Computed values

tetragonal intermetallic CoAl₃ [P4/mmm] (under biaxial strain of +1.6% in the (001) plane) was studied in PET-OMat-S (machine-learned potential), where its lowest Γ-point phonon frequency excluding acoustic modes (imaginary reported as negative) equals 55.41 cm-1.
Within CHGNet 0.3.0+D3(BJ) (machine-learned potential), tetragonal Ca₂ScSbO₆ [I4/m] is found to have a lowest Γ-point phonon frequency excluding acoustic modes (imaginary reported as negative) of -172.1 cm-1.
Within MACE-MPA-0+D3(BJ) (machine-learned potential), trigonal ordered Cd₀.₅Hg₀.₅Te [P3m1] (at 1 GPa) is found to have a lowest Γ-point phonon frequency excluding acoustic modes (imaginary reported as negative) of 20.39 cm-1.
ZnSiN2 [R-3m] was studied in PBE+D3(BJ), where its lowest Γ-point phonon frequency excluding acoustic modes (imaginary reported as negative) equals 118.2 cm-1.
Ga5AlP6 [P3m1] (-1% biaxial strain in the (0001) plane) was studied in PBE, where its lowest Γ-point phonon frequency excluding acoustic modes (imaginary reported as negative) equals 48.89 cm-1 and its average high-frequency dielectric constant equals 9.899.
monoclinic Al₄PAs₂Sb [Pm] (under biaxial strain of -1.5% in the (010) plane) was studied in GFN1-xTB (tight binding), where its lowest Γ-point phonon frequency excluding acoustic modes (imaginary reported as negative) equals -35.09 cm-1.
Within PET-OMat-S (machine-learned potential), orthorhombic intermetallic RuCuCo [Imm2] is found to have a lowest Γ-point phonon frequency excluding acoustic modes (imaginary reported as negative) of 165.2 cm-1.
Within PET-OMAD-S (machine-learned potential), rhombohedral CdHgSSe [R3m] (+2.4% strain along the [0001] axis, no transverse cell relaxation) is found to have a lowest Γ-point phonon frequency excluding acoustic modes (imaginary reported as negative) of 27.75 cm-1.
Within SevenNet-l3i5 (machine-learned potential), rock-salt LaAs [Fm-3m] (+3% biaxial strain in the (001) plane) is found to have a lowest Γ-point phonon frequency excluding acoustic modes (imaginary reported as negative) of 62.14 cm-1.
tetragonal strontium lanthanum tantalum oxide (Sr₂LaTaO₆) [P4/mmm] was studied in SevenNet-0 (machine-learned potential), where its lowest Γ-point phonon frequency excluding acoustic modes (imaginary reported as negative) equals -261.2 cm-1.
Within GFN1-xTB (tight binding), monoclinic ordered In₀.₇₅Al₀.₂₅N [Cm] is found to have a lowest Γ-point phonon frequency excluding acoustic modes (imaginary reported as negative) of 66.50 cm-1.
Within EAM (force field), NiAg [R-3m] is found to have a lowest Γ-point phonon frequency excluding acoustic modes (imaginary reported as negative) of 94.19 cm-1.
Within LDA, cubic Ca₃CTe [Pm3̄m] is found to have a lowest Γ-point phonon frequency excluding acoustic modes (imaginary reported as negative) of 86.79 cm-1.
Within r2SCAN, trigonal PbSb₂O₆ [P3̄1m] (under biaxial strain of +1.6% in the (101̄0) plane) is found to have a lowest Γ-point phonon frequency excluding acoustic modes (imaginary reported as negative) of 60.81 cm-1, an average high-frequency dielectric constant of 4.057 and an isotropically averaged refractive index n(λ → ∞) of 2.014. As measured, unstrained PbSb2O6 (P-31m) has a refractive index of 1.92 (at 589 nm, along c, immersion in Cargille liquids).
2H-CuInO2 [P63/mmc] was studied in PBE+D3(BJ), where its lowest Γ-point phonon frequency excluding acoustic modes (imaginary reported as negative) equals 28.39 cm-1.
trigonal cadmium mercury sulfide (Cd₂HgS₃) [P3m1] (under biaxial strain of +2% in the (0001) plane) was studied in PET-OMAD-S (machine-learned potential), where its lowest Γ-point phonon frequency excluding acoustic modes (imaginary reported as negative) equals 26.33 cm-1.
Within LDA, fluorite-type CoSi₂ (under uniaxial strain of +2% in the [111] direction) is found to have a lowest Γ-point phonon frequency excluding acoustic modes (imaginary reported as negative) of 331.7 cm-1.
hexagonal GeSi₄C₇ [P6̄] was studied in GFN1-xTB (tight binding) (remark: doubtful: it relaxed to a cell whose proportions differ from the given one's by over 8%), where its lowest Γ-point phonon frequency excluding acoustic modes (imaginary reported as negative) equals -113.8 cm-1.
tetragonal ordered MgSe₀.₂₅Te₀.₇₅ [P4̄m2] was studied in PBEsol, where its lowest Γ-point phonon frequency excluding acoustic modes (imaginary reported as negative) equals 42.53 cm-1.
hexagonal BN [P6̄m2] was studied in optB88-vdW, where its lowest Γ-point phonon frequency excluding acoustic modes (imaginary reported as negative) equals 54.74 cm-1.
Within PBE, WC-type CrC is found to have a lowest Γ-point phonon frequency excluding acoustic modes (imaginary reported as negative) of 540.5 cm-1.
Within GFN1-xTB (tight binding), hexagonal ordered Mo₀.₅W₀.₅S₂ [P6̄m2] (+1% biaxial strain in (0001), no Poisson relaxation) (remark: doubtful: it relaxed to a cell whose proportions differ from the given one's by over 8%) is found to have a lowest Γ-point phonon frequency excluding acoustic modes (imaginary reported as negative) of 21.96 cm-1.
Within Stillinger-Weber (force field), trigonal Hg₃S₂Se [P3m1] is found to have a lowest Γ-point phonon frequency excluding acoustic modes (imaginary reported as negative) of 42.10 cm-1.
monoclinic yttrium scandium gallium nitride (Y₃Sc₄GaN₈) [Pm] was studied in PET-OMat-S (machine-learned potential), where its lowest Γ-point phonon frequency excluding acoustic modes (imaginary reported as negative) equals 64.97 cm-1.